Simulation summary

NaBi3O3SICl [P21/m] by r2SCAN+rVV10 -> surface energy of the most stable facet and termination 0.21 J m⁻²
rhombohedral BeMoN2 [R3m, No. 160] by DFT-r2SCAN -> magnetization M 0.00 μ_B/atom
Sn2PBr [R-3m] by r2SCAN+rVV10 -> magnetization M 0.00 μ_B/atom
La5Ir2O12 [C2/m] by DFT-HSE06 -> calculated band gap 0.80 eV
rhombohedral GaTe [R3m, No. 160] by evGW0 -> calculated band gap 1.38 eV [measured: GaTe (C2/m): band gap = 1.67 eV (optical absorption and photoluminescence)]
monoclinic Mg2FeTi3N6 [P2_1/m, No. 11] by DFT-r2SCAN -> volume per atom 9.7 Å³ per atom
Lu2Hf2WSi4 [Pnma] by DFT-r2SCAN -> shear modulus of elasticity 89 GPa, Young's modulus (Y) 222 GPa
hexagonal YSi2 [P6/mmm, No. 191] by DFT (LDA) -> magnetization M 0.00 μ_B/atom
orthorhombic Ca2IrAs [Amm2, No. 38] by r2SCAN+rVV10 -> shear modulus of elasticity 22 GPa, Young's modulus (Y) 58 GPa
monoclinic Cd2SbBr2 [P2_1/c, No. 14] by DFT-r2SCAN -> electronic part of the relative permittivity at the r²SCAN level 6.09
ZrCuSiAs-type LaZnAsO by DFT-r2SCAN -> density 6.43 g/cm³, energy above the convex hull of competing phases -130 meV/atom, crystal binding energy relative to isolated atoms 4.86 eV atom⁻¹
monoclinic Zr2Tc2C3 [C2/m, No. 12] by DFT-r2SCAN -> density 7.70 g/cm³, energy above the convex hull of competing phases 19 meV/atom, crystal binding energy relative to isolated atoms 7.27 eV atom⁻¹, Fermi-level density of states 0.26 per eV per atom
orthorhombic Y7Ga16Sb [Amm2, No. 38] by DFT-r2SCAN -> volume per atom 21.1 Å³ per atom
tetragonal Y2Mg7Sn [P4/mmm, No. 123], H_i by DFT-r2SCAN -> binding energy Eb of one inserted H atom 0.94 eV, effective volume of one added hydrogen atom -2.2 Å³, Δμ_tot of the cell upon incorporation of a single H atom 1.42 μ_B
cubic Mn2NiSi [F-43m, No. 216] by DFT-r2SCAN -> volume per atom 12.0 Å³ per atom
tetragonal Na2Ni2N [P4/mmm, No. 123], face: (0 0 1) by r2SCAN, with faces that a learned potential relaxed and DFT didn't -> formation energy of a 5 nm nanoparticle from MLIP-relaxed slabs (no DFT relaxation) 0.100 eV atom⁻¹